compound	symmetry	case	theory	remark	result	observed
Ge$_{2}$STe	Cm	at 6 GPa	GGA-PBE	-	computed minimum direct energy gap 0.264 eV	-
NaMoO$_{3}$	R$\bar{3}$c	-	PW91	-	computed bandgap 0.00 eV	-
InGa3O6	Cm	+4.5% biaxial strain in the (001) plane	SevenNet-0 (machine-learned potential)	-	volume per atom 12.6 Å³ per atom	-
rock-salt NbC	Fm-3m	-	GGA-PBE	-	bulk modulus 302 GPa	bulk modulus = 296 GPa
TiO$_{2}$-II	Pbcn	under uniaxial strain of +1% in the [001] direction, other dimensions fixed	LDA	doubtful	electron band mass 1.82 mₑ	unstrained TiO2 (anatase, I41/amd): electron mass = 1 m_e (smallest effective mass, slightly oxygen-deficient)
Ti$_{5}$Te$_{4}$	I4/m	-	r²SCAN	-	volume per atom 21.7 Å³ per atom	volume = 21.65 Å³/atom (diffraction)
MoCuAl$_{10}$	R$\bar{3}$	-	PET-OMat-S (machine-learned potential)	-	bulk modulus 103 GPa	-
PtCoAl$_{2}$	Fm$\bar{3}$m	-	LDA	-	volume per atom 12.6 Å³ per atom	-
Nb$_{2}$Mo	Fmmm	-	GGA-PBEsol	-	Hill-averaged Poisson ratio 0.367; speed of sound (longitudinal, polycrystalline) 5.599 km/s; polycrystalline shear wave velocity 2.564 km/s; elastic-constant Debye temperature T$_{D}$ 336.7 K	-
MnCuTe$_{2}$	P$\bar{3}$m1	-	r²SCAN	-	net spin moment 1.01 μB per atom	-
Al$_{3}$B$_{3}$N$_{4}$As$_{2}$	Cm	-	LDA	-	mean density of states in a window of roughly ±0.4 eV centred on E$_{F}$ 0.184 states/eV per atom	-
Mn$_{2}$FeO$_{3}$	P2/m	-	GGA-PBE	-	shortest Mn–neighbor distance in the first coordination shell 2.159 Å; first-shell Mn bond distance (max.) 2.226 Å	-
Li2TaPO6	R-3	-	LDA	doubtful: it includes the strain energy of another functional's geometry	ΔH$_{f}$ -2.72 eV atom⁻¹	-
HfSiO$_{4}$	Cmmm	-	GGA-PBE	-	volume per atom 10.4 Å³ per atom	HfSiO4 (I41/amd): volume = 10.73 Å³/atom (diffraction)
CoFePt$_{3}$Ni$_{3}$	P$\bar{4}$m2	-	MS2	doubtful: it includes the strain energy of another functional's geometry	ΔH$_{f}$ -0.18 eV atom⁻¹	-
TaNbC$_{2}$	P4/mmm	-	GGA-PBEsol	-	mean density of states in a window of roughly ±0.2 eV centred on E$_{F}$ 0.329 states/eV per atom; average v$_{F}$ 8.654 10⁵ m/s	-